r2SCAN run on CoRuAs2 (Pmn21) finished: formation energy = -0.25 eV per atom
LDA run on rock-salt GaN finished: formation energy = -0.33 eV per atom [experiment: GaN (P63mc): formation enthalpy -100 kJ/mol]
r2SCAN run on TlNbO4 (P2/c) finished: formation energy = -2.04 eV per atom
r2SCAN run on Th3Ni (Cmcm), no spin finished: formation energy = -0.22 eV per atom